formula & space group & case & functional & calculated energy gap [eV] & measured \\
\hline
Nb$_8$Pd & - & thin (001)-oriented layer, about 14 Å thick ({110} on the underlying cubic axes), with Ta for the outermost Nb & r²SCAN & 0.00 & - \\
LaCoSb2 & P4/nmm & (101) surface, 11.9 Å film & PBEsol+DMFT & 0.00 & - \\
monoclinic MnAu$_6$Ag$_2$(100) surface & C2/m & 8.6 Å film & PBEsol+DMFT & 0.00 & - \\
La2SbO2 & I4/mmm & (101) surface, 3.8 Å film & HSE & 0.00 & La2SbO2 (anti-ThCr2Si2 type tetragonal, I4/mmm): band gap 0.17 eV (film, optical absorption) \\
monoclinic Ga$_2$AlB$_2$P$_5$(010) surface & Cm & 3.5 Å film & HISS & 2.66 & - \\
orthorhombic CoPTe & Pbca & - & GGA-PBEsol & 0.19 & - \\
orthorhombic ordered Cd$_{0.75}$Zn$_{0.25}$Te(010) surface & Pmc2$_1$ & 15.6 Å film & r²SCAN & 1.63 & - \\
rhombohedral As$_2$SSe$_2$ & R$\bar{3}$m & freestanding sheet, 3 layers & HSE06+D3 & 1.06 & bulk As2SSe2 (amorphous): optical gap 1.62 eV (298 K, glass; edge at 15% transmission, 0.178 cm thick (absorption about 8 cm-1), optical transmission) \\
monoclinic ZnGePAs(010) surface & Cc & 11.8 Å film & HSE & 1.25 & - \\
Ti3WRu2 & P4/mmm & - & HSE & 0.00 & - \\
triclinic Li$_2$Ga$_2$S$_2$TeSe & P1 & - & B3LYP+SOC & 3.49 & - \\
monoclinic NbCl$_3$Br & C2/m & - & r²SCAN & 1.28 & - \\
rhombohedral Ag$_2$Cu$_2$In(10$\bar{1}$1) surface & R$\bar{3}$m & 10.0 Å film & HSE & 0.00 & - \\
rhombohedral LaNi$_2$In(10$\bar{1}$0) surface & R$\bar{3}$m & 7.7 Å film & r²SCAN & 0.00 & - \\
tetragonal Cu$_5$GaAl$_2$(100) surface & I4/mmm & 10.5 Å film & HSE & 0.00 & - \\
rhombohedral MgCd$_4$S$_3$Se$_2$(11$\bar{2}$0) surface & R3m & 4.2 Å film & HSE & 3.14 & - \\
Y2NiPdSi & Cm & - & HSE & 0.00 & - \\
hexagonal niobium disulphide & P$\bar{6}$m2 & freestanding sheet, 1 layer & HSEsol & 0.00 & bulk NbS2 (P63/mmc): band gap 0 eV (a metal, no gap) \\
Y3Ru2Ge4 & C2/m & (010) surface, 8.6 Å film & vdW-DF & 0.00 & - \\
monoclinic BaAgBiSe$_3$ & P2$_1$/m & - & r2SCAN+D3(BJ)+SOC & 0.57 & - \\
monoclinic bismuth niobate(010) surface & C2/c & 5.6 Å film & GGA-PBEsol & 2.75 & bulk BiNbO4 (phase not stated): band gap 3.5 eV \\
orthorhombic ScSbTe(100) surface & Pnma & 15.0 Å film & HSEsol & 0.00 & - \\
monoclinic TlInTiF$_6$(010) surface & Cm & 9.1 Å film & HSE & 4.11 & - \\
trigonal Cu$_2$FeAlO$_4$ & P$\bar{3}$m1 & - & BEEF-vdW & 0.00 & - \\